crystal & symmetry & case & observed & method & remark & result \\
\hline
GaAlCu$_{2}$O$_{4}$ & P$\bar{3}$m1, trigonal & - & - & DFT-PBE & - & conduction-band effective mass 0.52 m_e \\
AlBN$_{2}$ & P3m1, trigonal & +2.4% uniaxial strain along [0001] & - & DFT-PBEsol & - & volume 8.3 Å³ per atom \\
Cs$_{2}$ClBr & P4mm, tetragonal & -0.5% biaxial strain in the (001) plane & - & DFT-PBE & - & theoretical E$_{g}$ (direct) 4.447 eV \\
NaCoBiO4 & P4322 & - & - & DFT (r2SCAN) & - & net magnetization 0.22 μB/atom \\
TiLaKO$_{4}$ & I4mm, tetragonal & - & - & DFT-PBEsol & - & unit-cell edge length a 3.844 Å; cell parameter along the c axis 12.67 Å; calculated density 5.142 g/cm3; mean NN distance 2.102 Å \\
V$_{2}$Ti$_{3}$MoN$_{6}$ & Pmm2, orthorhombic & on the lattice of ZrTi3V2N6 & - & DFT-PBEsol & - & mean NN distance 2.089 Å; average nearest-neighbor distance at the 6-coordinate Mo site 2.149 Å \\
Sr$_{3}$GeS & P3m1, trigonal & +2% biaxial strain in the (0001) plane & - & DFT-PBEsol & - & strain energy 3.959 meV atom⁻¹; half-trace of the in-plane stress tensor (compression negative) 1.160 GPa \\
AlB$_{3}$N$_{4}$ & Pm, monoclinic & +1% uniaxial strain along [100] & - & GW (G0W0 from PBEsol) & - & theoretical E$_{g}$ (direct) 4.841 eV \\
SnTiBa$_{2}$O$_{6}$ & Amm2, orthorhombic & +0.8% uniaxial strain along [100] & - & hybrid DFT (HSE06) & - & theoretical E$_{g}$ (direct) 4.122 eV \\
LaSb$_{2}$As$_{3}$ & P$\bar{6}$m2, hexagonal & +0.75% biaxial strain in the (10-10) plane & - & DFT (r2SCAN) & doubtful & N(E) within ~0.2 eV of E$_{F}$ 0.289 states/eV per atom \\
RbCuH2O2 & C2 & on the lattice of KCuH2O2 & - & DFT (r2SCAN) & - & conduction-band effective mass 0.77 m_e \\
VSe (vanadium monoselenide) & Cmcm, orthorhombic & - & - & DFT-PBEsol & - & largest Se–ligand distance in the first coordination shell 2.566 Å \\
FeCr3O7 & R-3 & - & - & PBE+U & - & unit-cell edge length a 7.833 Å; cell parameter along the c axis 14.47 Å \\
Al$_{2}$PbTe$_{4}$ & I422, tetragonal & - & - & DFT-PBE & doubtful & harmonic mean of the directional hole effective masses 0.455 m_e \\
IrMn & Cmmm & - & - & WC & not the ground state & net magnetization 1.80 μB/atom \\
CdHgS2 & P3m1 & - & - & SevenNet-l3i5 (machine-learned potential) & - & lowest zone-center optical phonon frequency (negative if imaginary) 32.49 cm^-1 \\
RbMgF$_{3}$ (rubidium magnesium fluoride) & Pm$\bar{3}$m, cubic & - & - & LAK & - & conduction-band effective mass 0.47 m_e \\
VMnFe4 & P-6m2 & - & - & WC & doubtful: the average over energy may be far from the value at the Fermi level itself, and can even change the other way & N(E) within ~0.4 eV of E$_{F}$ 1.258 states/eV per atom; spin polarization near the Fermi level -3.47 % \\
NaLi3H4 & Pmmm & +0.75% biaxial strain in the (100) plane & - & DFT-PBEsol & - & volume 9.6 Å³ per atom \\
VTaO$_{5}$ & P2$_{1}$/m, monoclinic & at 6 GPa & - & DFT (r2SCAN) & - & harmonic mean of the directional hole effective masses 2.429 m_e \\
AlLa$_{3}$O$_{6}$ & P3m1, trigonal & - & - & DFT-PBE & - & conduction-band effective mass 0.65 m_e \\
WTaTe$_{8}$ & P422, tetragonal & -1.5% uniaxial strain along [001] & - & DFT-PBE & - & average strain perpendicular to the loading direction 0.197 % \\
rutile-type nickel fluoride & - & +3% biaxial strain in the (001) plane & - & DFT (LDA) & doubtful & strain energy 7.662 meV atom⁻¹; half-trace of the in-plane stress tensor (compression negative) 3.955 GPa \\
FeNi$_{3}$ & R$\bar{3}$m, rhombohedral & -1.5% biaxial strain in the (0001) plane & unstrained FeNi3 (Pm-3m): volume 11.14 Å³/atom (diffraction) & PET-OMat-S (machine-learned potential) & - & volume 10.5 Å³ per atom \\
CoRbCs$_{2}$O$_{3}$ & P2$_{1}$3, cubic & - & - & PBE+U & - & formation energy from the elements -1.50 eV per atom \\
LiHNb$_{2}$O$_{6}$ & R3, rhombohedral & at 3 GPa & - & DFT-PBEsol & - & volume 9.4 Å³ per atom \\
hexagonal gallium phosphide & - & +1.5% biaxial strain in the (0001) plane & GaP (P63mc): band gap 2.19 eV (nanostructure, film, 10 K, photoluminescence excitation) & DFT (LDA) & - & theoretical E$_{g}$ (direct) 1.010 eV \\
In3Ga2As5 & R3m & - & - & DFT (r2SCAN) & - & volume 26.2 Å³ per atom \\
ZnCuPb$_{2}$O$_{4}$ & P4/mmm, tetragonal & - & - & DFT (LDA) & - & formation energy from the elements -0.96 eV per atom \\
AlIn$_{3}$O$_{6}$ & R3, rhombohedral & - & - & DFT (LDA) & - & single-crystal elastic constant C33 252.5 GPa; single-crystal elastic constant C44 77.49 GPa; ν$_{VRH}$ 0.313; aggregate compressional wave velocity V$_{P}$ 6.613 km/s; speed of sound (shear waves, polycrystal) 3.447 km/s; θ$_{D}$^el 512.2 K \\
GaNiCoTi & P4mm, tetragonal & - & - & DFT-PBE & - & formation energy from the elements -0.42 eV per atom \\
BiInS$_{2}$ & P3m1, trigonal & at 3 GPa & - & DFT (LDA) & doubtful & volume 27.5 Å³ per atom \\